compound  space group  system  expt.  theory  remark  result
Ga2NP  No. 160  at a pressure of 6 GPa  -  DFT (PBE)  -  atomic volume 15.3 Å^3/atom
hexagonal perovskite RbNiCl3  -  biaxial ε_∥ = -1.5%, (0001) plane  -  r2SCAN meta-GGA  -  lowest optical phonon frequency at Γ (imaginary shown as negative) 45.06 cm^-1
InGaNAs  P3m1  +1.6% biaxial strain in the (0001) plane  -  DFT (PBEsol)  doubtful  energy relative to the unstrained structure 2.582 meV/atom
Ti3WIrCu5  Amm2  -  -  BLYP  -  computed VBM–CBM gap 0.00 eV
rock-salt YSb  No. 225  same cell size and shape as YBi  unstrained YSb (Fm-3m): bulk modulus = 58 GPa  DFT (PBEsol)  -  bulk modulus B 51 GPa
dhcp Pd  -  -  -  DFT (PBEsol)  -  N(E) within ~0.2 eV of E_F 2.192 states/eV per atom; ⟨v_F⟩ 2.376 10⁵ m/s; E − E(I4/mmm) -27.71 meV/atom
VWC2  No. 187  -  -  rSCAN  doubtful: it includes the strain energy of another functional's geometry  formation energy from the elements -0.26 eV per atom
PtSb2  P-3m1  -  PtSb2 (Pa-3): formation enthalpy = -159.6 kJ/mol (powder, high-temperature direct synthesis calorimetry)  SevenNet-l3i5 (machine-learned potential)  -  formation energy from the elements -0.40 eV per atom